First-principles data

[PET-OMAD-S (machine-learned potential)] TaNb2CN2 in Immm, +1% uniaxial strain along [010]: mean atomic volume = 11 Å^3/atom
[PBEsol] V₂Al₅ in P4/mbm, uniaxially strained by +1% along [100]: mean atomic volume = 16 Å^3/atom
[LDA] tellurium-I: mean atomic volume = 32 Å^3/atom; vs measured: volume = 33.99 Å³/atom (diffraction)
[PBEsol] simple cubic elemental tin: mean atomic volume = 28 Å^3/atom; vs measured: Sn (I41/amd): volume = 27.06 Å³/atom (298 K, diffraction)
[PBEsol] full-Heusler NbFe2Al in Fm-3m, -0.75% biaxial strain in the (001) plane: mean atomic volume = 12 Å^3/atom
[PET-OMat-S (machine-learned potential)] hexagonal lanthanum(III) oxide in P3̄m1: mean atomic volume = 17 Å^3/atom; vs measured: La2O3 (Ia-3): volume = 18.62 Å³/atom (diffraction)
[MACE-MPA-0 (machine-learned potential)] AgCu₂In in F4̄3m, under 6 GPa: mean atomic volume = 15 Å^3/atom
[PET-OMat-S (machine-learned potential)] Pd₄Se in P4̄2₁c: mean atomic volume = 16 Å^3/atom
[PET-OMat-S (machine-learned potential)] nickel monosilicide (NiSi) in Pmmn: mean atomic volume = 12 Å^3/atom; vs measured: NiSi (Pnma): volume = 12.15 Å³/atom (diffraction)
[PBEsol] TiSn₃S₈ in R3̄m, uniaxially strained by +2% along [11̄00]: mean atomic volume = 22 Å^3/atom
[r2SCAN] β-Si3N4 in P63/m, started as P63: mean atomic volume = 10 Å^3/atom; vs measured: volume = 10.42 Å³/atom (diffraction)
[PBEsol] InGaNAs in P3m1, uniaxially strained by +1.2% along [11̄00]: mean atomic volume = 19 Å^3/atom
[PBE] rock-salt KCl in Fm-3m: mean atomic volume = 32 Å^3/atom; vs measured: volume = 31.08 Å³/atom (298 K, diffraction)
[PBEsol] SrPd₂Ge₂ in I4/mmm: mean atomic volume = 19 Å^3/atom
[SevenNet-l3i5 (machine-learned potential)] MoMn₃O₈ in P2/m, under biaxial strain of -2% in the (001) plane: mean atomic volume = 11 Å^3/atom
[PBE+U] Sr₆VMn₃O₁₄ in Amm2: mean atomic volume = 13 Å^3/atom
[LDA] CdHgZnSe₃ in Imm2: mean atomic volume = 26 Å^3/atom
[PET-MAD-S 1.6 (machine-learned potential)] CdZnO2 in P3m1, +4.5% biaxial strain in the (0001) plane: mean atomic volume = 14 Å^3/atom
[PET-MAD-S 1.6 (machine-learned potential)] Cd₃Pb₃Se₂Te₄ in P3m1: mean atomic volume = 38 Å^3/atom
[GFN1-xTB (tight binding)] Sn3SiGe4 in P-43m, +0.8% biaxial strain in the (001) plane: mean atomic volume = 27 Å^3/atom
[SevenNet-l3i5 (machine-learned potential)] bcc Fe in Im-3m, -3% biaxial strain in the (001) plane: mean atomic volume = 11 Å^3/atom; vs measured: unstrained Fe (Im-3m): volume = 11.84 Å³/atom (diffraction)
[PBEsol] WMoMnB₂ in Cmmm: mean atomic volume = 10 Å^3/atom
[PBEsol] ordered HgS₀.₈Se₀.₂ in Cm: mean atomic volume = 26 Å^3/atom
[MACE-MPA-0 (machine-learned potential)] GeZrO3 in Amm2: mean atomic volume = 15 Å^3/atom